Ru8N5 (space group P4/mmm, No. 123), at the lattice parameters of Ta8N5 / PBEsol / net spin moment: 0.2 μB per atom
GaN (space group P-6m2, No. 187), P = 10 GPa / LDA / D(E) averaged from about 0.2 eV below to about 0.2 eV above E_F: 0.253 states/eV per atom / average electron speed at the Fermi level: 4.957 10⁵ m/s / enthalpy with the P63/mmc phase taken as zero: 632.8 meV atom⁻¹
PbSe (space group Fm-3m, No. 225), at the lattice parameters of PbS / PBE / longitudinal wave velocity of the polycrystalline aggregate: 3.642 km/s / transverse sound velocity v_t of the polycrystalline aggregate: 1.945 km/s / Debye temperature Θ_D from the average sound velocity: 215.3 K; vs lab value: unstrained PbSe (Fm-3m): longitudinal speed of sound 3200 m/s (300 K, ultrasonic pulse-echo), Debye temperature 156 K (0 K); unstrained PbSe (NaCl type, Fm-3m): transverse speed of sound 1760 m/s
In3BN4 (space group P3m1, No. 156) / WC / mean atomic volume: 13 Å³ per atom
LuNi4Sn (space group F-43m, No. 216) / MACE-MPA-0 (machine-learned potential) / mean atomic volume: 14 Å³ per atom; vs lab value: volume 14.18 Å³/atom (diffraction)
Ti3VO8 (space group P-4m2), at 7.5 GPa / RPBE / net spin moment: 0.1 μB per atom
ZrSn2TiO8 (space group I-4, No. 82) / PBE / formation energy: -2.3 eV atom⁻¹
SnO, freestanding sheet, -1% equibiaxial in-plane strain / PBE / lowest ω_opt(Γ) (< 0 if imaginary): 105.6 cm^-1
Ba2ZrTiO6 (space group P4mm), +2% uniaxial strain along [100] / rigid-ion Morse (force field) (remark: doubtful; without LO-TO splitting) / highest optical phonon frequency at Γ: 883 cm^-1
cubic SrZrO3 (space group Pm-3m, No. 221) / LAK / average electron effective mass: 0.53 m_e
EuYN2 (space group P-6m2, No. 187), P = 5 GPa / PW91+U / mean atomic volume: 17 Å³ per atom
Al2Se3 (space group R-3c, No. 167) / LDA / average electron effective mass: 0.10 m_e
Al8Te2Se5S (space group P3m1) / HSE06@PBE / calculated minimum direct energy gap: 2.016 eV
wurtzite InAs (space group P63mc), +1% biaxial strain in the (11-20) plane, other dimensions held / PBEsol (remark: without LO-TO splitting) / highest optical phonon frequency at Γ: 206 cm^-1; vs lab value: InAs (P63mc): highest zone-centre phonon 217.2 cm⁻¹ (nanostructure, 78 K, Raman scattering)
Al8P5As3 (space group Pm), on the lattice of Ga8P5As3 / LDA / calculated minimum direct energy gap: 1.644 eV
TaReS2Se2 (space group P3m1, No. 156) / LDA / net spin moment: 0.0 μB per atom
TiCrS2 (space group P-3m1, No. 164) / r²SCAN / net spin moment: 1.0 μB per atom
Ge2ZrSnO6 (space group R3m), at 6 GPa / MS2 / calculated band-gap energy: 2.7 eV
Ta2W3Ge2Si8 (space group Fmm2, No. 42), +1% (001) biaxial strain / PBEsol / D(E) averaged from about 0.4 eV below to about 0.4 eV above E_F: 0.256 states/eV per atom / total energy per atom referenced to zero strain: 3.935 meV atom⁻¹ / mean in-plane stress (negative in compression): 4.413 GPa
WMoN2 (space group Cc, No. 9), +1% (010) biaxial strain / PBEsol / D(E) averaged from about 0.4 eV below to about 0.4 eV above E_F: 0.402 states/eV per atom / total energy per atom referenced to zero strain: 4.442 meV atom⁻¹ / mean in-plane stress (negative in compression): 7.276 GPa
PtCo3Ge2Si2 (space group Amm2) / PBE / formation energy: -0.3 eV atom⁻¹
anatase-type ZrO2 / BLYP / lowest ω_opt(Γ) (< 0 if imaginary): 135.8 cm^-1 / one-third of the trace of the high-frequency dielectric tensor: 4.383 / long-wavelength index of refraction (isotropic average): 2.094 / birefringence (n_e − n_o): -0.045; vs lab value: ZrO2 (phase not stated): electronic permittivity 4.8 (from refractive index squared), refractive index 2.19, size of the birefringence 0.07
In2Al2PSb3 (space group Pmm2, No. 25) / SevenNet-l3i5 (machine-learned potential) / polycrystalline shear modulus in the Voigt-Reuss-Hill approximation: 19.94 GPa / polycrystalline Young's modulus (Hill): 52.43 GPa / ν_H: 0.315 / Vickers hardness predicted by an empirical model: 3.011 GPa / longitudinal wave velocity of the polycrystalline aggregate: 3.986 km/s / transverse sound velocity v_t of the polycrystalline aggregate: 2.073 km/s
CaGaSiH (space group P3m1, No. 156), at the lattice parameters of CaGaGeH / PBE (remark: doubtful) / average nearest-neighbor distance: 2.127 Å